DFT results

[GW (G₀W₀@PBE)] aluminium phosphide (AlP) (P4₂/mnm), -1.5% biaxial strain parallel to (100): calculated lowest direct band-gap energy E_dir = 2.826 eV [observed: unstrained AlP (zincblende, F-43m): smallest direct gap 3.62 eV (300 K, excitonic gap, photoluminescence)]
[HSE06] TlIrNbLi (F4̄3m): calculated lowest direct band-gap energy E_dir = 1.561 eV
[r²SCAN] mercury(II) molybdate (HgMoO₄) (C2/c), (100) in-plane biaxial strain of +2.4%, no out-of-plane cell relaxation: calculated lowest direct band-gap energy E_dir = 2.819 eV
[HSE06] ordered Rb₀.₂₅K₀.₅Na₀.₂₅I (P2/m): calculated lowest direct band-gap energy E_dir = 4.639 eV, directionally averaged hole effective mass (harmonic mean) = 1.061 m₀, modulus of rigidity (Hill average) = 6.02 GPa, modulus of elasticity (Hill average) = 15.39 GPa, VRH Poisson's ratio = 0.279, polycrystalline longitudinal sound velocity = 2.458 km s⁻¹
[WC] cubic boron phosphide, -3.6% biaxial strain parallel to (111): calculated lowest direct band-gap energy E_dir = 2.767 eV [observed: BP (F-43m): smallest direct gap 4.25 eV (film, photo- and electroreflectance)]
[r2SCAN+rVV10] ordered Mg₀.₅Hg₀.₅Te (P3m1): calculated lowest direct band-gap energy E_dir = 0.524 eV
[GGA-PBEsol] Ag₂MgSiS₄ (I4̄): calculated lowest direct band-gap energy E_dir = 1.899 eV
[mBJ] CdSrBaAs₂ (Cmc2₁), -1% biaxial strain parallel to (001): calculated lowest direct band-gap energy E_dir = 1.349 eV
[HSE06] Al₄InNAs₄ (R3m), keeping the InGa₄NAs₄ lattice: calculated lowest direct band-gap energy E_dir = 0.472 eV
[GGA-PBEsol] ordered In₀.₅Ga₀.₅P₀.₇₅As₀.₂₅ (Cmm2), keeping the In₂Ga₂P₃Sb lattice: calculated lowest direct band-gap energy E_dir = 0.222 eV
[SCAN0] SrGeTe₂ (R3̄m): calculated lowest direct band-gap energy E_dir = 2.908 eV
[LDA] AgCu₃Ba₂O₄ (C2/m): calculated lowest direct band-gap energy E_dir = 1.507 eV
[HSE03] SrMg2P2 (I4/mmm): calculated lowest direct band-gap energy E_dir = 1.795 eV
[HSE06] ordered PbS₀.₂Se₀.₆Te₀.₂ (I4mm), uniaxially strained by -1.5% along [001]: calculated lowest direct band-gap energy E_dir = 0.721 eV, strain energy = 1.124 meV atom⁻¹, axial stress under uniaxial loading (tensile positive) = -0.853 GPa
[PBE0] ordered Mg₀.₅Zn₀.₅Se₀.₇₅Te₀.₂₅ (C2), keeping the Cd₂Zn₂Se₃Te lattice: calculated lowest direct band-gap energy E_dir = 3.211 eV
[HSE06] CdGaAsS (R3m): calculated lowest direct band-gap energy E_dir = 1.343 eV, directionally averaged hole effective mass (harmonic mean) = 0.165 m₀
[vdW-DF-cx] Al₃P₂Sb (P4̄m2): calculated lowest direct band-gap energy E_dir = 0.673 eV
[HISS] Ca6ZrSe8 (Fm-3m), +1.2% biaxial strain in the (111) plane: calculated lowest direct band-gap energy E_dir = 2.906 eV
[GGA-PBEsol] Zn2SSe (P3m1): calculated lowest direct band-gap energy E_dir = 1.471 eV
[B1WC] Al4P3Sb (Amm2), +1% uniaxial strain along [100]: calculated lowest direct band-gap energy E_dir = 1.306 eV
[DD-r2SCANH] MgSr₂Sb₂ (Cmc2₁), uniaxially strained by -0.8% along [001]: calculated lowest direct band-gap energy E_dir = 1.945 eV
[HSE06] zinc silicate-V (Imma): calculated lowest direct band-gap energy E_dir = 4.399 eV [observed: Zn2SiO4 (willemite, R-3): band gap 5.4 eV]
[GGA-PBEsol] PbN3Cl (P21/m), +1.6% uniaxial strain along [001]: calculated lowest direct band-gap energy E_dir = 2.784 eV
[HSE06] Fe2GaV (Fm-3m), -0.75% biaxial strain in the (001) plane: calculated lowest direct band-gap energy E_dir = 1.747 eV, strain energy = 2.018 meV atom⁻¹, avg. in-plane stress (+ = tension) = -3.862 GPa
[revM06] MgSnTe2 (P3m1): calculated lowest direct band-gap energy E_dir = 3.165 eV
[HSE06] MgK₂GeTe₄ (I4̄2m), keeping the K₂MgSnTe₄ lattice: calculated lowest direct band-gap energy E_dir = 1.595 eV
[HSE12s] ordered In₀.₂₅Ga₀.₇₅As (P4̄m2): calculated lowest direct band-gap energy E_dir = 1.069 eV [observed: In0.25Ga0.75As (alloy, F-43m): band gap 1.18 eV (film, strained on GaAs, optical measurement)]
[HISS] Fe₂LiIO₆ (R3): calculated lowest direct band-gap energy E_dir = 3.869 eV, largest atomic spin magnetic moment = 4.148 Bohr magnetons
[GW (G₀W₀@r2SCAN)] SrTe (P63/mmc), +2.4% uniaxial strain along [11-20], other dimensions held: calculated lowest direct band-gap energy E_dir = 3.592 eV [observed: unstrained SrTe (Fm-3m): smallest direct gap 3.6 eV (optical spectroscopy)]
[DD-RSH-CAM] NaYS2 (R3m): calculated lowest direct band-gap energy E_dir = 4.633 eV
[HSE06] TiAg₄Te₄ (I4̄2m): calculated lowest direct band-gap energy E_dir = 1.860 eV, directionally averaged hole effective mass (harmonic mean) = 0.880 m₀, modulus of rigidity (Hill average) = 12.80 GPa, modulus of elasticity (Hill average) = 34.17 GPa, C11 = 50.28 GPa, C12 = 26.48 GPa
[r²SCAN] InBN₂ (P4̄m2), uniaxially strained by +1.5% along [001]: calculated lowest direct band-gap energy E_dir = 1.003 eV